Calculated properties

[DFT-HSE06] cobalt chloride (CoCl2), sheet, isotropic in-plane strain of +3.6%: ionization potential = 8.42 eV
[DFT-PBEsol] Fe2 Nb1 O8 Ta1 in Imm2 (remark: not the ground state): net moment = 0.83 μB per atom
[DFT-PBE] Al2 As3 Ga1 in Cmcm, pressurized to 8 GPa: longest distance from Ga to its first shell of neighbours = 2.467 Å, change in volume = -10.54 %
[PW91] B2 Fe1 Ni1 in Amm2, -1.5% biaxial strain in (001), no Poisson relaxation: net moment = 0.23 μB per atom
[DFT-PBEsol] Al1 Bi2 O6 Ru1 in R3: density of states within about 0.2 eV of the Fermi level = 0.479 states/eV per atom, spin polarisation near the Fermi level = -86.14 %, largest spin moment on one atom = 0.660 μB
[DFT-PBEsol] manganese mononitride (MnN) in Fm-3m (remark: not the ground state): density = 6.899 g/cm³, mean distance to the nearest neighbour = 2.024 Å, lattice constant a = 4.049 Å, shortest distance from Mn to another atom = 2.024 Å
[DFT-PBEsol] magnesium alanate (MgAl2H8), sheet, isotropic in-plane strain of +0.5%: ionization potential = 7.72 eV
[DFT (LDA)] S3 Se1 Ti1 Zr1 in P3m1, uniaxially strained by +2% along [11-20], zero transverse strain: density of states within about 0.2 eV of the Fermi level = 0.193 states/eV per atom
[PET-MAD-S 1.6 (machine-learned potential)] Ge2 Pb1 S3 in P-3m1: elastic constant C44 = 53.07 GPa, Poisson's ratio (Hill average) = 0.251, longitudinal speed of sound in a polycrystal = 4.422 km/s, transverse speed of sound in a polycrystal = 2.549 km/s, elastic Debye temperature = 299.7 K
[DFT (LDA)] FeCoPtNi in Pmmm, +2% uniaxial strain along [010]: net moment = 1.33 μB per atom [experiment: unstrained Fe0.25Co0.25Ni0.25Pt0.25 (alloy, Fm-3m): saturation moment per atom = 1.464 μB (magnetization isotherm at 50 K)]
[DFT-PBE] O10 Sb1 Ta3 in P4mm, pressurized to 3 GPa: volume = 18.6 Å³ per atom
[DFT-PBEsol] rutile titanium dioxide in P42/mnm, +3.6% (001) biaxial strain: strain normal to the (001) plane = -1.953 %
[PBEsol+D3(BJ)] Hg2AsBr in R3m (remark: doubtful: it includes the strain energy of another functional's geometry): energy of formation = -0.12 eV per atom
[r2SCAN+D4] RbLiIBr in R3m: mean electron mass = 0.37 electron masses
[DFT-HSE06] I1 Te1 Y1, sheet, at the lattice parameters of BiTeI (remark: doubtful): electron affinity = 3.92 eV
[Tersoff (force field)] 19H-silicon carbide, +3% (0001) biaxial strain: volume = 10.9 Å³ per atom [experiment: unstrained SiC (P3m1): volume = 10.34 Å³/atom (diffraction)]
[PBE+D3(BJ)] α′-Ag3In, +1.6% (111) biaxial strain (remark: doubtful): energy relative to the unstrained cell = 2.236 meV/atom
[DFT-PBE] CdO in F-43m: bulk modulus = 94 GPa [experiment: CdO (Fm-3m): bulk modulus = 140 GPa]
[DFT-PBE] zirconium silicate (ZrSiO4) in P2/c: energy of formation = -2.82 eV per atom [experiment: ZrSiO4 (phase not stated): formation enthalpy = -2036 kJ/mol (298 K)]
[MACE-MPA-0 (machine-learned potential)] S1 Se3 Sn4 in Pm-3m: energy of formation = -0.42 eV per atom
[DFT-PBEsol] Hf1 N3 Ti1 Zr1 in Imm2, +0.75% [100] uniaxial strain: volume = 10.9 Å³ per atom
[DFT-PBEsol] Pb6 Se1 Te5 in P-3m1, +1% [11-20] uniaxial strain (remark: doubtful): hole mass (harmonic mean over directions) = 0.103 m_e
[HSE06@PBE] Cl4 In1 Li1 in R-3m, pressurized to 6 GPa: computed band gap = 3.57 eV
[DFT-PBEsol] Nb1 O8 Ti2 V1 in Pmmm, +2% biaxial strain in (100), no Poisson relaxation: density of states within about 0.4 eV of the Fermi level = 0.417 states/eV per atom, spin polarisation near the Fermi level = 59.88 %, largest spin moment on one atom = 1.260 μB, energy relative to the unstrained cell = 11.46 meV/atom, mean in-plane stress, positive in tension = 8.717 GPa